Computed values

EAM (force field) run on D022 Al3Ta (I4/mmm), under uniaxial strain of +2% in the [110] direction (remark: without LO-TO splitting) finished: top optical phonon = 275 cm-1
SevenNet-l3i5 (machine-learned potential) run on hafnium zirconium titanium nitride (Hf2Zr3Ti3N8) (P2/m), -3% biaxial strain parallel to (001) finished: volume = 10.7 Å³/atom
r2SCAN run on beta-O2Pt, +2.4% biaxial strain parallel to (001) finished: energy relative to the unstrained cell = 13.98 meV/atom, mean in-plane stress, positive in tension = 8.673 GPa
PBE run on osmium ruthenium arsenide (OsRuAs4) (P2/m), under uniaxial strain of +0.75% in the [001] direction finished: longest distance from As to its first shell of neighbours = 2.526 Å, mean transverse strain = -0.132 %
GLLB-SC run on rhombohedral Ba2BiO6Sb finished: calculated band gap = 3.39 eV
LDA run on In3GaPSb3 (Pmm2) (remark: doubtful: it includes the strain energy of another functional's geometry) finished: energy of formation = -0.09 eV/atom
rigid-ion Morse (force field) run on MgZn3O4 (Pm) finished: volume = 11.7 Å³/atom
PBEsol run on AlBP2 (P-4m2) finished: calculated smallest direct gap = 0.591 eV
MACE-MPA-0 (machine-learned potential) run on intermetallic AgCuPtSn (F-43m) finished: energy of formation = -0.12 eV/atom
optB88-vdW run on potassium manganese fluoride (KMnF3) (P4/mmm) finished: largest spin moment on one atom = 4.524 μB; vs observed: KMnF3 (Pnma): ordered moment = 4.8 μB (for Mn, give or take 0.2, at 10 K, by neutron diffraction, on a powder)
r2SCAN run on Sc2CH2 (I-4m2) finished: density = 2.008 g/cm³, mean distance to the nearest neighbour = 2.030 Å, lattice constant a = 3.893 Å, lattice constant c = 11.34 Å, mean distance from the Sc site to its 5 nearest neighbours = 2.099 Å
PBEsol run on Li4O8SeTe (Amm2), -1.5% biaxial strain parallel to (001) finished: longest distance from Se to its first shell of neighbours = 1.681 Å, strain normal to the (001) plane = 1.468 %